First-principles data

Crystal & Symmetry & System & Theory & Remark & Result & measured \\
\hline
MgScAlO4 & P21/m & - & r²SCAN+rVV10 & - & modulus of elasticity in shear 80 GPa; Young's modulus of elasticity 208 GPa & - \\
BaCdGa$_{4}$O$_{8}$ & Imm2 & - & r2SCAN & - & density 5.69 g/cc; decomposition energy ΔE$_{d}$ (compound minus competing phases) 22 meV/atom; energy of cohesion 4.80 eV atom⁻¹ & - \\
CdSnF$_{6}$ & R$\bar{3}$ & - & r2SCAN & - & K$_{0}$ 18 GPa & - \\
NaSn$_{3}$Se$_{4}$ & Cmmm & - & r²SCAN+rVV10 & - & density 5.66 g/cc; decomposition energy ΔE$_{d}$ (compound minus competing phases) 37 meV/atom; energy of cohesion 3.41 eV atom⁻¹; DOS(E$_{F}$) 0.49 per eV per atom & - \\
La$_{3}$Cu$_{2}$ & I4/mmm & (105) face & r2SCAN & - & surface energy per unit area 0.83 J/m² & - \\
YVO$_{4}$ & I4$_{1}$/amd & temperature: 300, grain: 20, mass of: Y, mass: 45.0 & Boltzmann equation in PET-MAD, on a structure that the potential relaxed and DFT didn't, with Y's mass set to 45 & - & coherence fraction κ$_{C}$/κ$_{L}$ at 300 K (MLIP, BTE, one element's mass changed) 4.52 %; four-phonon scattering fraction for heat-carrying phonons at 300 K (BTE, MLIP, one element's mass changed) 10.2 %; phonon mean free path at 50% cumulative lattice thermal conductivity at 300 K (BTE, machine-learning potential, one element's mass changed) 26.5 nm; a-axis lattice thermal conductivity at 300 K (BTE, machine-learned potential, atomic mass of one element modified) 9.08 W/(m K); BTE-calculated LTC along the b axis at 300 K using a machine-learned force field with one element assigned a different mass 9.08 W/(m K); lattice thermal conductivity along the c axis at 300 K (BTE, machine-learning potential) with the atomic mass of one element changed 15.98 W/(m K) & - \\
Zr$_{4}$NiZn & I422 & - & r2SCAN & - & r2SCAN plasma frequency 3.35 eV; 300 K resistivity of 8-nm-wide square nanowires calculated with the r²SCAN functional 102.2 uOhm cm; ρ$_{ph}$(77 K) from Ziman's formula with r2SCAN 24.96 uOhm cm; τ$_{Drude}$ (300 K, r2SCAN) 3.5 fs; r2SCAN phonon-limited TCR at 300 K 0.347 % per K; ratio of the largest to the smallest principal resistivity calculated with r2SCAN 1.55 & - \\
MgZn4S5 & I-4 & (210) surface & r2SCAN & - & IP 6.40 eV & - \\
BiCuTe$_{2}$ & Pnma & - & r²SCAN+rVV10 & - & r2SCAN-BTE κ$_{l}$ ∥ a at 300 K 1.14 W/(m K); r2SCAN lattice thermal conductivity κ$_{L}$ in the b direction at 300 K from the phonon Boltzmann equation 1.80 W/(m K); lattice thermal conductivity κ$_{L}$ in the c direction at 300 K from the phonon BTE with the r2SCAN functional 0.66 W/(m K); Λ at κ$_{cum}$/κ$_{L}$ = 0.5 (r2SCAN phonon BTE, 300 K) 43.1 nm; isotopically pure average lattice thermal conductivity at 300 K (r2SCAN, BTE) 1.21 W/(m K); four-phonon scattering rate of heat-carrying phonons normalized to their total rate at 300 K (Boltzmann equation, r2SCAN functional) 15.0 % & - \\
Mg$_{3}$In$_{2}$Se$_{6}$ & R3 & - & AMSET without the carriers' screening of phonons (r²SCAN's bands fitted to HSE06's, with spin-orbit coupling) & - & electron mobility at 900 K (AMSET) 34 cm²/Vs; AMSET power factor at 900 K and optimal electron doping 3.6 μW/(cm K²); AMSET-predicted Seebeck coefficient α at 900 K for 10¹⁹ cm⁻³ electron doping -246 μV/K; peak n-type ZT at 900 K with an assumed lattice thermal conductivity 0.27; AMSET-calculated n-type mobility at 900 K along the axis with the second-highest mobility 37 cm²/Vs; Fröhlich scattering rate for electrons in the pristine material at 900 K 207.6 per ps & - \\
InAl2As3 & Cc & - & r²SCAN+rVV10 & - & magnetic moment 0.00 μ_B/atom & - \\
LiSb$_{4}$Te$_{7}$ & P$\bar{3}$m1 & wavelength: 633, thickness: 10 & r²SCAN+rVV10, for the best-conducting or the mean polarisation & above a zero of ε1 at 0.18 eV that is too damped to count & first plasmon energy E$_{p}$ (best-conducting or mean polarisation) 16.35 eV & - \\
AuGaTeS & Cc & - & derived from AMSET without the carriers' screening of phonons (r²SCAN's bands fitted to HSE06's, with spin-orbit coupling), and from the phonons' Boltzmann equation (r²SCAN+rVV10) & - & peak n-type ZT at 600 K with the lattice thermal conductivity scaled from 300 K 1.56 & - \\
TlAs$_{3}$O$_{8}$ & P$\bar{3}$ & (0001) face & r2SCAN & may be polar & surface energy per unit area 1.07 J/m² & - \\
Mo4O4(PO4)5 & Cc & - & r²SCAN+rVV10 & - & density 3.27 g/cc; decomposition energy ΔE$_{d}$ (compound minus competing phases) 12 meV/atom; energy of cohesion 5.55 eV atom⁻¹ & - \\
Ca$_{3}$Al$_{2}$O$_{6}$ & R3 & - & r2SCAN & - & V/N 13.8 Å3/atom & Ca3Al2O6 (Pm-3m): volume = 13.43 Å³/atom (diffraction) \\
Ga$_{2}$SbAs & I$\bar{4}$2d & - & HSE06+D3 & - & high-frequency relative permittivity 12.03; min. optical phonon freq. (Γ point) 65 cm^-1; highest Γ-point phonon frequency including LO–TO splitting 285 cm^-1 & - \\
Ta3Be2 & P4/mbm & - & r²SCAN+rVV10 & - & K$_{0}$ 197 GPa & - \\
MgCdSe$_{2}$ & P$\bar{4}$m2 & - & strained cells' levels (r²SCAN, without spin-orbit coupling) & - & valence-band deformation potential 1.9 eV & - \\
Y$_{2}$Cu$_{2}$Si$_{3}$ & Cmcm & spin-orbit: if heavy & r2SCAN & - & logarithmic average phonon frequency ω$_{log}$ in r2SCAN, including any spin-orbit correction 20.3 meV; electron–phonon coupling constant times mean square phonon energy 196 meV² & - \\
CaCr$_{2}$O$_{4}$ & Pnma & (201) face & r2SCAN & may be polar & surface energy per unit area 2.05 J/m² & - \\
monoclinic Pt$_{3}$Si & - & - & r2SCAN & - & E$_{f}$ -0.53 eV atom⁻¹ & Pt3Si (phase not stated): formation enthalpy = -211 kJ/mol (298 K) \\
Ag$_{2}$ZrTeO$_{6}$ & R$\bar{3}$ & - & r2SCAN & - & E$_{f}$ -1.61 eV atom⁻¹ & - \\
Sr$_{3}$SiO$_{5}$ & I4/mcm & (112) face & r2SCAN & - & surface energy per unit area 1.05 J/m² & - \\